Within PBEsol+U, TiLi2N2 (#164) is found to have a mean electronic relative permittivity of 8.529 and a long-wavelength refractive index (mean over directions) of 2.920. Al2Cu2Se3S (#6) was studied in optPBE-vdW, where its volume equals 26.2 Å³ per atom. Within HSE06, CuAgZnGeS4 (I-4) (on the lattice of CuAgZnSnS4) is found to have a theoretical smallest direct gap of 1.356 eV. Within SCAN, MgIn2HfO6 (R3) is found to have a hole mass (harmonic mean over directions) of 2.506 m_e. Within SCAN, AlGaIn2N4 (#82) is found to have a hole mass (harmonic mean over directions) of 0.409 m_e. WZrNb (#74) was studied in PBEsol, where its longitudinal speed of sound in a polycrystal equals 4.794 km/s, its transverse speed of sound in a polycrystal equals 2.270 km/s and its elastic Debye temperature equals 286.0 K. Within HSE06, TeO3 (#167) (-1% biaxial strain in the (0001) plane) is found to have a volume of 11.3 Å³ per atom. Experiment gives unstrained TeO3 (R-3c) a volume of 11.35 Å³/atom (diffraction). CuCaCN (#129) was studied in r2SCAN, where its density of states within about 0.2 eV of the Fermi level equals 0.350 states/eV per atom.